Calculated properties

With DFT-r2SCAN, we obtain for Mg6PdO8 in Fm-3m a formation enthalpy of -2.5 eV per atom.
Calculations on orthorhombic TiLaAsO<sub>2</sub> in No. 63 with DFT-r2SCAN yield a formation enthalpy of -2.8 eV per atom.
With DFT-r2SCAN, we obtain for alpha-cristobalite SiO2 in P41212 a formation enthalpy of -3.0 eV per atom. When it is measured, the formation enthalpy is -909.5 kJ/mol (α-cristobalite, 298 K).
Calculations on Sr2InMoO6 in P21/c with r2SCAN+U yield a formation enthalpy of -2.6 eV per atom.
Calculations on Zn3Te2Se in Cc with r2SCAN+rVV10 yield a formation enthalpy of -0.6 eV per atom.
Calculations on Sr5As3H in P63/mcm with r2SCAN+rVV10 yield a formation enthalpy of -1.3 eV per atom.
With DFT-r2SCAN, we obtain for rhombohedral PbBaF<sub>6</sub> in No. 148 a formation enthalpy of -3.0 eV per atom.
Calculations on monoclinic Ga<sub>2</sub>MnCl<sub>8</sub> in No. 7 with r2SCAN+U+rVV10 yield a formation enthalpy of -1.4 eV per atom.
Calculations on rhombohedral KTe<sub>3</sub>O<sub>6</sub>F in No. 148 with DFT-r2SCAN yield a formation enthalpy of -1.4 eV per atom.
Calculations on trigonal Ca<sub>2</sub>H<sub>3</sub>Br in No. 164 with DFT-r2SCAN yield a formation enthalpy of -1.1 eV per atom.
Calculations on monoclinic InCaF<sub>5</sub> in No. 15 with DFT-r2SCAN yield a formation enthalpy of -3.4 eV per atom.
With DFT-r2SCAN, we obtain for MgGa5O8 in F-43m a formation enthalpy of -2.1 eV per atom.
Calculations on tetragonal RuMg<sub>2</sub>O<sub>4</sub> in No. 91 with DFT-r2SCAN yield a formation enthalpy of -2.2 eV per atom.
With DFT-r2SCAN, we obtain for barite-type BaSeO<sub>4</sub> a formation enthalpy of -1.9 eV per atom. In experiments on BaSeO4 (Pnma), the formation enthalpy is -280 kcal/mol (298 K).
With r2SCAN+U, we obtain for lanthanum chromite in Pm-3m, No. 221 a formation enthalpy of -3.2 eV per atom. As measured, LaCrO3 (Pnma) has a formation enthalpy of -1536 kJ/mol, or -3.184 eV/atom (298.15 K, from solid-state cell emf measured at 875-1175 K).
With DFT-r2SCAN, we obtain for monoclinic BiLu<sub>3</sub>O<sub>3</sub> in No. 12 a formation enthalpy of -3.0 eV per atom.
With r2SCAN+U, we obtain for monoclinic MnZnY<sub>2</sub>O<sub>6</sub> in No. 14 a formation enthalpy of -2.9 eV per atom.
With r2SCAN+rVV10, we obtain for rhombohedral As<sub>2</sub>Se<sub>2</sub>S in No. 160 a formation enthalpy of -0.1 eV per atom.
Calculations on monoclinic CoCaN<sub>3</sub> in No. 12 with DFT-r2SCAN yield a formation enthalpy of -0.4 eV per atom.
With DFT-r2SCAN, we obtain for tetragonal Ni<sub>4</sub>HfP<sub>2</sub> in No. 136 a formation enthalpy of -0.8 eV per atom.
With DFT-r2SCAN, we obtain for ordered Ba0.5Ca0.5O2 in P-1 a formation enthalpy of -2.1 eV per atom.
With DFT-r2SCAN, we obtain for orthorhombic Cu<sub>2</sub>Ba<sub>3</sub>O<sub>5</sub> in No. 71 a formation enthalpy of -2.0 eV per atom.
With DFT-r2SCAN, we obtain for hexagonal YbEuSi<sub>4</sub>N<sub>7</sub> in No. 186 a formation enthalpy of -1.4 eV per atom.
With DFT-r2SCAN, we obtain for olivine Mn<sub>2</sub>GeS<sub>4</sub> a formation enthalpy of -0.8 eV per atom.